orthorhombic Au₆Mn₅ in Immm, pressurized to 4 GPa / SevenNet-l3i5 (machine-learned potential) (remark: doubtful: it relaxed to a cell whose proportions differ from the given one's by over 8%) / average volume per atom: 17.1 A^3/atom
tetragonal MnCo₂Pd₉ in P4/mmm / HSE03 / magnetic moment per atom: 1.00 μB/atom
cubic V₆AlSn in Pm3̄ / r2SCAN / spin polarization near the Fermi level: -41.23 % / largest single-site spin moment (m_max): 0.323 μB / Hill-averaged Poisson ratio: 0.356 / polycrystalline longitudinal elastic wave velocity vl: 6.077 km s⁻¹ / polycrystalline transverse sound velocity: 2.872 km s⁻¹ / elastic Debye temperature θD: 396.0 K
orthorhombic titanium orthosilicate (TiSiO₄) in Cmmm, in the unit cell of GeSiO₄ / r2SCAN / lowest optical-branch frequency at the BZ center (negative for an imaginary mode): 118.2 cm-1 / ε∞ (isotropic average): 5.039 / mean long-wavelength refractive index: 2.245
hexagonal AuPb in P6₃/mmc / PET-OMat-S (machine-learned potential) / enthalpy of formation: -0.09 eV per atom
wolframite-type NiMoO4 in P2/c, at 20 GPa / HSE06 / cell length a: 4.435 Å / b-axis length: 5.506 Å / c-axis lattice parameter: 4.728 Å / volumetric mass density: 6.290 g/cc / average nearest-neighbour interatomic distance: 1.822 Å / shortest Mo–X distance (X in the first shell): 1.756 Å
monoclinic ScMgAg₂Au₃ in C2 / HSE12s / calculated bandgap energy: 0.00 eV
rhombohedral tungsten trioxide (WO₃) in R3̄c, in the unit cell of IrO₃ / PBEsol / calculated bandgap energy: 1.75 eV; vs experiment: unstrained WO3 (P21/c): band gap = 2.76 eV
orthorhombic CaPtInSn in Cmc2₁, pressurized to 2 GPa / r2SCAN / DOS within ~0.2 eV of EF: 0.320 states/eV per atom / VRH shear modulus G: 40.94 GPa / E_VRH: 106.2 GPa / Hill-averaged Poisson ratio: 0.297 / polycrystalline longitudinal elastic wave velocity vl: 4.009 km s⁻¹ / polycrystalline transverse sound velocity: 2.155 km s⁻¹
tetragonal CrRh₂Ni₉ in P4/mmm / r2SCAN / DOS within ~0.4 eV of EF: 1.162 states/eV per atom / spin polarization near the Fermi level: -36.57 % / VRH shear modulus G: 100.4 GPa / E_VRH: 258.9 GPa / elastic stiffness constant C11: 287.7 GPa / elastic stiffness constant C12: 164.1 GPa
Ca2Ir3As4 in P4mm / r2SCAN (remark: doubtful) / DOS within ~0.2 eV of EF: 0.363 states/eV per atom
body-centered cubic tungsten, -1% axial strain in the [110] direction / r2SCAN / average volume per atom: 15.9 A^3/atom; vs experiment: unstrained W (Im-3m): volume = 15.85 Å³/atom (298 K, diffraction)